crystal  space group  case  observed  theory  calculated smallest valence-to-conduction band separation at the same k-point [eV]
Br5RbSn2  I4/mcm  lattice parameters and atomic positions from r2SCAN+rVV10  optical gap 3.08 eV (powder, 295 K, diffuse reflectance)  PBE0  3.93